Computed values

PbTi2SiO6 (#99) | MACE-MPA-0 (machine-learned potential) (remark: without LO-TO splitting) | ω_max(Γ) 795 cm⁻¹
HfTi4N5 (#166) | GFN1-xTB (tight binding) | modulus of rigidity (Hill average) 109.0 GPa | E_VRH 281.5 GPa | elastic stiffness constant C11 375.4 GPa | elastic stiffness constant C12 159.2 GPa | elastic stiffness constant C13 146.4 GPa | elastic stiffness constant C33 362.5 GPa; vs measured: Ti0.8Hf0.2N (alloy, Fm-3m): Young's modulus = 447 GPa (film, Berkovich nanoindentation)
ZrNiSi2 (#123) | GGA-PBE | density of electronic states g(E) within roughly 0.2 eV on either side of the Fermi level 0.492 states/eV per atom | average band velocity magnitude at E_F 4.720 10⁵ m/s
InAlO3 (I4/mcm) | SCAN | volume per atom 9.8 A^3/atom
Cd3ZnS3Se (#44) | HSE06@PBE | theoretical band gap 2.00 eV
molybdenum mononitride (#194) | GGA-PBE (remark: doubtful: it includes the strain energy of another functional's geometry) | energy relative to the P63mc phase 12.09 meV atom⁻¹
HfO2 (Pca21) | rev-vdW-DF2 | volume per atom 10.9 A^3/atom; vs measured: HfO2 (P21/c): volume = 11.53 Å³/atom (diffraction)
AlGaV2Se8 (#5), +1.5% biaxial strain parallel to (001) | GGA-PBE | theoretical band gap 0.16 eV
CdMgSSe (P3m1), -0.75% biaxial strain in the (0001) plane | HSE06@PBE | theoretical band gap 2.53 eV
alpha-silicon nitride | HSE06@PBE | theoretical band gap 6.14 eV; vs measured: optical gap = 5.6 eV (powder, diffuse reflectance edge)
NaScTe2 (#140) | GGA-PBEsol | density ρ 4.505 g cm⁻³ | nearest-neighbor distance averaged over all atoms 2.969 Å | unit cell dimension a 8.050 Å | unit-cell parameter c 7.353 Å | average distance from the Sc site to its 4 nearest neighbors 2.803 Å
LiCaAlP2 (#47) | PET-OMat-S (machine-learned potential) | ΔH_f -0.31 eV/atom
2H-zinc selenide | HSE06@PBE | theoretical smallest valence-to-conduction band gap at the same k-point 2.409 eV; vs measured: band gap = 2.8 eV (wurtzite)
diamond (carbon), +3% biaxial strain parallel to (001) | AIREBO (force field) (remark: without LO-TO splitting) | ω_max(Γ) 1561 cm⁻¹; vs measured: unstrained C (diamond, Fd-3m): highest zone-centre phonon = 1332 cm⁻¹ (single crystal, Raman)
CuAu-ordered AlGaN2 | GGA-PBE | volume per atom 11.2 A^3/atom
Fe2Co4InAl (#166) | DFT-LDA | net spin moment 1.27 μ_B/atom